DFT results

Within r²SCAN+rVV10, Tl (space group P63/mmc, No. 194) is found to have a longitudinal velocity of sound of 1.98 km s⁻¹, a shear wave velocity of 0.759 km s⁻¹ and a Debye temperature θ_D of 81.3 K. Experimentally, it has a longitudinal speed of sound of 1630 m/s (293 K), a transverse speed of sound of 480 m/s and a Debye temperature of 96 K (hexagonal).
CsIO3 (space group R3m) was studied in PBE+D3, where its formation energy per atom equals -1.01 eV atom⁻¹. Measurements on CsIO3 (phase not stated) find a formation enthalpy of -526.3 kJ/mol (298 K).
CsCl-type TlI (space group Pm-3m, No. 221) was studied in DFT (r2SCAN), where its cohesive energy equals 2.41 eV atom⁻¹. In the lab, TlI (Pm-3m) shows a cohesive energy of 98.9 kcal/mol (CsCl type).
tetragonal BiOCl was studied in vdW-DF3-opt2 (remark: without LO-TO splitting), where its highest optical phonon frequency at Γ equals 464 cm⁻¹.
Ba3Ta2Se9 (space group P21/c, No. 14) was studied in DFT (r2SCAN), where its cell volume per atom equals 29.4 Å³ per atom. Experimentally, it has a volume of 28.37 Å³/atom (273 K, diffraction).
Within r²SCANh, BaTi4O9 (space group Pmmn, No. 59) is found to have a cell volume per atom of 12.4 Å³ per atom.
Within HSEsol, Ge (remark: of the electrons alone, at long wavelengths) is found to have a refractive index n of 3.92 and an optical anisotropy Δn of 0.000. Measurements on it find a refractive index of 4 (diamond, 300 K).
Within PBE+D3, alpha-Cd3P2 (space group P42/nmc, No. 137) is found to have an a-axis lattice constant of 8.739 Å and a unit cell dimension c of 12.243 Å. As measured, it has a = 8.754, c = 12.267 Å (D5_9).